First-principles data

formula & symmetry & case & lab value & theory & volume [Å³/atom] \\
\hline
beta-brass (CuZn) & Pm-3m & +1% biaxial strain in the (111) plane & unstrained CuZn (Pm-3m): volume = 12.77 Å³/atom (diffraction) & DFT (PBEsol) & 12.5 \\
Ga$_{3}$As$_{2}$Sb & I$\bar{4}$m2, tetragonal & - & - & PET-OMAD-S (machine-learned potential) & 24.6 \\
D022 TaAl$_{3}$ & - & biaxially strained by -2.4% in the (110) plane & unstrained TaAl3 (I4/mmm): volume = 15.75 Å³/atom (293 K, diffraction) & DFT (PBEsol) & 15.0 \\
diamond (C) & - & biaxially strained by +0.8% in the (001) plane & unstrained C (Fd-3m): volume = 5.67 Å³/atom (293 K, diffraction) & SCC-DFTB (tight binding) & 5.7 \\
GeO2 & I41/amd & - & GeO2 (P42/mnm): volume = 9.20 Å³/atom (diffraction) & DFT (PBEsol) & 10.5 \\
C15 LaIr$_{2}$ & - & - & volume = 18.92 Å³/atom (diffraction) & r2SCAN meta-GGA & 19.1 \\
SnGe & F-43m & -0.8% biaxial strain in the (001) plane & - & DFT (PBEsol) & 28.3 \\
fluorite CdF$_{2}$ & - & - & volume = 13.03 Å³/atom (diffraction) & PET-OMat-S (machine-learned potential) & 13.8 \\
ZrNCl & R-3m & at 6 GPa & ZrNCl (R-3m) at ambient pressure: volume = 17.29 Å³/atom (diffraction) & PET-OMat-S+D3(BJ) (machine-learned potential) & 15.7 \\
Pt & - & - & volume = 15.09 Å³/atom (diffraction) & DFT (PBEsol) & 15.0 \\
HfWN & P3m1 & - & - & r2SCAN meta-GGA & 13.6 \\
Sc$_{2}$C & R$\bar{3}$m, rhombohedral & - & - & DFT (PBE) & 17.8 \\
rock-salt NaF & Fm-3m & at 4.5 GPa & NaF (Fm-3m) at ambient pressure: volume = 12.44 Å³/atom (303 K, diffraction) & r2SCAN+rVV10 & 11.1 \\
wurtzite SiC & - & - & volume = 10.34 Å³/atom (diffraction) & PBE+D4 & 10.3 \\
MoPt & Pmma, orthorhombic & - & - & MEAM (force field) & 14.8 \\
rutile IrO$_{2}$ & - & - & volume = 10.68 Å³/atom (diffraction) & r2SCAN meta-GGA & 10.6 \\
Ca$_{2}$Sb & I4/mmm, tetragonal & - & Ca2Sb (I4mm): volume = 30.04 Å³/atom (diffraction) & DFT (PBEsol) & 30.7 \\
B3 BeSe & - & 3 GPa & - & GFN1-xTB (tight binding) & 16.5 \\
beta-PbO$_{2}$ & P4$_{2}$/mnm, tetragonal & 6 GPa & PbO2 (P42/mnm) at ambient pressure: volume = 13.87 Å³/atom (diffraction) & DFT (PBEsol) & 13.6 \\
Sc$_{2}$InN$_{3}$ & P$\bar{3}$m1, trigonal & - & - & revTPSS & 11.9 \\
NaS$_{4}$I & I4$_{1}$/amd, tetragonal & - & - & DFT (PBEsol) & 27.6 \\
SrIn$_{4}$ & I4/mmm, tetragonal & - & - & DFT (PBE) & 30.8 \\
rocksalt LuS & - & biaxially strained by +1.5% in the (001) plane & unstrained LuS (Fm-3m): volume = 18.85 Å³/atom (diffraction) & DFT (PBEsol) & 19.2 \\
alpha-Ti & - & 15 GPa & Ti (P63/mmc) at ambient pressure: volume = 17.66 Å³/atom (diffraction) & GFN1-xTB (tight binding) & 16.8 \\
HfTaSi & Ima2, orthorhombic & - & - & MACE-MPA-0 (machine-learned potential) & 17.4 \\
rocksalt ScSb & - & - & volume = 25.05 Å³/atom (diffraction) & SevenNet-0 (machine-learned potential) & 25.8 \\
Bi-I & - & 2 GPa & Bi (R-3m) at ambient pressure: volume = 35.38 Å³/atom (diffraction) & DFT (PBEsol) & 32.9 \\
rock-salt RbBr & Fm-3m & - & volume = 40.65 Å³/atom (diffraction) & DFT (PBE) & 43.3 \\
Ti$_{3}$NbN$_{4}$ & Pm$\bar{3}$m, cubic & - & - & PET-OMat-S (machine-learned potential) & 10.0 \\
CuAl$_{6}$ & R$\bar{3}$, rhombohedral & - & - & r2SCAN meta-GGA & 15.3 \\
Nb & - & - & volume = 17.98 Å³/atom (diffraction) & DFT (PBEsol) & 17.5 \\
K$_{3}$AuO & Pm$\bar{3}$m, cubic & 1.5 GPa & K3AuO (Pm-3m) at ambient pressure: volume = 28.78 Å³/atom (diffraction) & DFT (PBE) & 28.2 \\